* YSc2In2N5 [Imm2, no. 44]: r2SCAN+D3(BJ)+SOC (remark: doubtful) hole effective mass m_h* harmonically averaged over directions 0.440 m_e
* 3C-SiC [F-43m], -3% biaxial strain in the (001) plane, other dimensions held: DFT-PBE mean nearest-neighbor separation 1.859 angstrom, shortest C–neighbor distance in the first coordination shell 1.859 angstrom, longest C bond length in the first coordination shell 1.859 angstrom
* rocksalt rubidium hydride [Fm-3m, no. 225], -3% isotropic strain within the (001) plane: GW (G₀W₀@PBE) computed E_g 5.20 eV [measured: unstrained RbH (Fm-3m): band gap 4.91 eV (powder, optical transmission)]
* SnGeBi2Te5 [R3m, no. 160], shear strain of +3% between the [1-100] and [0001] directions: optB88-vdW E_strain 0.612 meV per atom, shear stress σ_s 0.109 GPa
* LaAl3O6 [R3, no. 146]: MACE-MPA-0 (machine-learned potential) mean atomic volume 10.3 A^3/atom
* MgBeO2 [P3m1], +1% uniaxial strain along [1-100]: HSE06@PBE computed minimum direct energy gap 6.276 eV
* TiWC [P3m1, no. 156]: DFT-PBEsol bulk elastic modulus 257 GPa
* ordered GaSe0.5S0.5, free-standing 2D crystal, both in-plane lattice constants changed by -0.5%: DFT (LDA) (remark: doubtful) VBM depth below vacuum 6.29 eV
* ZrMo3C2N2 [P-3m1], +1% biaxial strain in the (11-20) plane: DFT (LDA) mean density of states in a window of roughly ±0.2 eV centred on E_F 0.382 states/eV per atom
* AuCu5I6 [P3m1, no. 156], -2% isotropic strain within the (11-20) plane: MACE-MPA-0 (machine-learned potential) E_strain 3.898 meV per atom, mean biaxial stress (tension positive) -1.073 GPa
* SiGe [I-4m2]: BLYP computed E_g 0.68 eV [measured: Si0.5Ge0.5 (alloy, amorphous): optical gap 1.43 eV (film, hydrogenated a-Si,Ge:H, about 50 at.% Ge, magnetron sputtered, Tauc plot)]
* In2GaAlAs4 [Pmm2, no. 25], +3.6% isotropic strain within the (010) plane: DFT-PBEsol E_strain 23.31 meV per atom, mean biaxial stress (tension positive) 4.013 GPa
* Ga2BiSe4 [P4/nnc]: MS2 (remark: doubtful) average electron effective mass 0.35 m_e
* silver(I,III) oxide [P4_2/mmc, no. 131]: PET-OMAD-S (machine-learned potential) mean atomic volume 14.2 A^3/atom [measured: AgO (C2/c): volume 13.33 Å³/atom (diffraction)]
* wurtz-stannite copper zinc silicon sulfide: PET-OMat-S (machine-learned potential) mean atomic volume 18.3 A^3/atom [measured: volume 18.26 Å³/atom (296 K, diffraction)]
* B2NP [P3m1, no. 156]: DFT (LDA) c33 684.2 GPa, c44 177.6 GPa